DFT results

Compound	Space group	System	experimental value	Functional	Result
Ca2HgF6	Immm	biaxial ε∥ = +1.2%, (001) plane	-	DD-RSH-CAM	calculated smallest direct gap 8.708 eV
orthorhombic CsPbBr3	-	uniaxial strain ∥ [100]: -1.2%	-	r2SCANh+SOC	calculated smallest direct gap 3.394 eV
SrCaF4	I41/amd	-	-	LDA	calculated smallest direct gap 7.139 eV
AgCuAl2Te4	I-4	+3% biaxial strain in the (100) plane	-	GW (G0W0 from HSE06)	calculated smallest direct gap 2.083 eV
SrZnO2	R-3m	under an applied pressure of 12 GPa	SrZnO2 (Pnma): band gap = 3.95 eV (nanostructure, optical absorption edge)	DD-RSH-CAM	calculated smallest direct gap 6.331 eV
GaAlN2	R3m	+3.6% biaxial strain in the (0001) plane	-	DD-r2SCANH	calculated smallest direct gap 3.913 eV
Cd2HgZnTe4	P3m1	[0001], [11-20] shear strain component = +4.5%	-	HSE06	calculated smallest direct gap 0.957 eV; energy relative to the unstrained cell 2.947 meV/atom; shear stress 0.620 GPa
CdZn4SeTe4	R3m	(10-10) in-plane biaxial strain of +2.4%, no out-of-plane cell relaxation	-	HSE06	calculated smallest direct gap 1.076 eV; energy relative to the unstrained cell 11.17 meV/atom; mean in-plane stress, positive in tension 2.433 GPa
CdZn3Se2Te2	Cm	biaxial ε∥ = +3.6%, (001) plane	-	r²SCAN	calculated smallest direct gap 0.905 eV
Cs2SrCdCl6	Fm-3m	-	-	PBEsol	calculated smallest direct gap 4.199 eV
BaCdOSe	P6_3mc	-	-	r2SCAN+D4	calculated smallest direct gap 2.141 eV
orthorhombic YInO3	-	under an applied pressure of 3 GPa	-	HSE06	calculated smallest direct gap 4.437 eV
MgZnSe2	R3m	-3.6% biaxial strain in the (0001) plane, other dimensions held	-	MGGAC	calculated smallest direct gap 3.340 eV
Zn3Ga2Se6	R3	-	-	DD-r2SCANH	calculated smallest direct gap 2.619 eV
InO	I4/mmm	+1% biaxial strain in the (001) plane	-	r2SCANh	calculated smallest direct gap 1.483 eV
SrHfO3	Cmcm	biaxial ε∥ = -1%, (001) plane	SrHfO3 (Pnma): band gap = 6.1 eV (film, spectroscopic ellipsometry)	HSE06	calculated smallest direct gap 5.543 eV